Calculated properties

| Compound | Functional | Average volume per atom [Å³ per atom] | observed |
|---|---|---|---|
| cristobalite-type BPO4 | PBEsol | 11 | volume 10.38 Å³/atom (diffraction) |
| fluorite CaF2 | r2SCAN | 13 | volume 13.59 Å³/atom (diffraction) |